r2SCAN+rVV10 gives Sc4Sb3Te (Cmmm) an elongation of the equilibrium shape of 1.05, a flatness of the equilibrium shape of 1, a mean surface energy of the equilibrium shape of 0.68 J/m², a formation energy of a 5 nm particle of -1.048 eV per atom and a sphericity of the equilibrium shape of 0.81. r2SCAN+U gives strontium tin tungsten oxide (Sr$_7$SnW$_{16}$O$_{48}$) (Cm, no. 8) a largest atomic moment of 0.46 μB, a magnetisation of 0.18 T and a lead of parallel spins over the best other order of 4 meV per magnetic atom. band alignment in G0W0 (on r2SCAN's bands) gives a (110)-oriented chalcopyrite lithium gallium telluride surface (I-42d, no. 122) (remark: about 0.3 eV more on a face of like energy) a margin for making hydrogen at pH 7 by G0W0 of 0.46 eV and a limiting margin for splitting neutral water by G0W0 at the most stable face of 0.46 eV. r2SCAN+rVV10 gives NbBrCl4 (P-1) a density of 3.23 g/cm³, an energy above competing phases of 5 meV/atom and a cohesive energy of 3.68 eV/atom. r²SCAN gives the (001) surface plane of barium calcium tungsten oxide (Ba$_7$CaW$_8$O$_{32}$) (I-4, no. 82) a surface energy of 0.43 J/m2. r²SCAN gives quaternary Heusler SnNiCoMn a volume of 13.8 Å³/atom. r2SCAN+rVV10 gives a neutral Se vacancy in CdGaAl3Sb4Se (R3m) (Se-rich) a formation energy of 3.00 eV. r²SCAN predicts that a (101)-oriented Ta$_8$MnLa$_7$O$_8$N$_{16}$ surface (P1, no. 1) has a surface energy of 1.52 J/m2. r2SCAN+rVV10 gives a (40-1)-oriented Th$_2$CBr$_3$ surface (C2/m, no. 12) a surface energy of 0.25 J/m2. r2SCAN for the defects, against the other code's G0W0 band edges predicts that bismutocolumbite (bismuth niobate) has a p-type doping limit above G0W0's valence-band top of 1.59 eV. r²SCAN predicts that NdMg3 (Fm-3m) (remark: 4f levels left out) has a calculated band gap of 0.00 eV. r²SCAN gives bismuth gallium oxide (Bi$_{25}$GaO$_{39}$) (P1, no. 1) a density of 9.16 g/cm³, an energy above competing phases of 3 meV/atom and a cohesive energy of 3.94 eV/atom. RPBE gives a (110)-oriented Heusler SnNbNi$_2$ surface an adsorption energy of H by RPBE of -0.66 eV, an adsorption energy of OH by RPBE of -1.017 eV and an adsorption energy of H less that of OH by RPBE of 0.35 eV. the study of adsorption in HSE06 (starting from r2SCAN's structures) gives the (10-14) surface plane of hafnium tantalum carbide (HfTaC$_2$) (R-3m, no. 166) an adsorption energy of H by HSE06 of 0.03 eV, an adsorption energy of S by HSE06 of -0.90 eV and an adsorption energy of H less that of S by HSE06 of 0.92 eV. r²SCAN predicts that DyTiO3Cl (C2/m) has a formation energy of -3.42 eV/atom. DFT-LDA predicts that a dilute Al solute in Ti6C5 (C2/m) has a heat of solution of Al on Ti's site of 1.54 eV, a heat of solution of Al on Ti's site at saturation of 1.94 eV and a change of volume by one atom of Al on Ti's site of -0.4 Å³. r²SCAN gives YZrIn6 (P4/mmm) a shear modulus of 25 GPa and a Young's modulus of 67 GPa. r²SCAN gives the Mn-Fe-Pd-Cd compound MnFePd$_5$Cd (P4/mmm, no. 123) a shear modulus of 59 GPa and a Young's modulus of 158 GPa. r²SCAN gives the neutral V$_{\mathrm{W}}$ defect in W-Tc-Ru compound WTc$_2$Ru$_5$ (Amm2, no. 38) (W-rich) a formation energy of 3.31 eV. r²SCAN gives the Ca-Pt-Ag compound Ca$_6$PtAg$_5$ (Cmmm, no. 65) a formation energy of -0.40 eV/atom. r²SCAN gives interstitial C in Ni5Si2 (Cccm) a binding energy of one added C atom of -1.24 eV, a volume that one added C atom takes up of 7.1 Å³ and a change of the cell's net moment with one C atom added of 0.00 μB. r²SCAN predicts that a (111)-oriented cubic cobalt monogermanide surface has a surface energy of 1.42 J/m2. r2SCAN+rVV10 predicts that spinel cobalt(II,III) oxide has a largest atomic moment of 2.33 μB, a magnetisation of 0.00 T and a lead of parallel spins over the best other order of -21.9 meV per magnetic atom. In experiments on Co3O4 (Fd-3m), the ordered moment is 3.26 μB (spinel, for Co, 4.2 K, Co2+ on tetrahedral A sites). r2SCAN+rVV10 predicts that barium indium selenide (Ba$_2$InSe$_4$) (P2$_1$/c, no. 14) has a formation energy of -1.67 eV/atom. r2SCAN+rVV10 predicts that the Nb-Au compound Nb$_3$Au$_2$ (I4/mmm, no. 139) has a volume of 17.5 Å³/atom. Experiment gives it a volume of 17.34 Å³/atom (diffraction). r2SCANh predicts that barium gallium oxide (Ba$_5$Ga$_6$O$_{14}$) (Cmc2$_1$, no. 36) has a magnetic moment of 0.00 μB/atom. r²SCAN gives barium strontium tantalum oxide (Ba$_3$Sr$_2$Ta$_4$O$_{15}$) (P-3m1, no. 164) a density of 7.72 g/cm³ and a cohesive energy of 6.80 eV/atom. GGA-PBEsol gives the Y-Cd compound YCd$_3$ (Cmcm, no. 63) a density of 7.87 g/cm³, an energy above competing phases of -22 meV/atom and a states at Fermi level of 0.49 per eV per atom. r²SCAN gives the neutral V$_{\mathrm{Cr}}$ defect in zinc scandium chromium sulfide (ZnScCrS$_4$) (Imma, no. 74) a change of the net moment by a vacancy of 5.19 μB. r²SCAN gives Hg$_2$GeSiP$_4$ (I-4, no. 82) (remark: no self-trapped carrier was found) a hole self-trapping energy of 0.00 eV. r²SCAN gives RbCuIn6 (P4/mmm) a formation energy of -0.15 eV/atom. the study of adsorption in HSE06+D4 (starting from r2SCAN's structures) gives the (112) surface plane of barium lanthanum zinc oxide (BaLa$_2$ZnO$_5$) (I4/mcm, no. 140) an adsorption energy of CO by HSE06+D4 of -1.10 eV.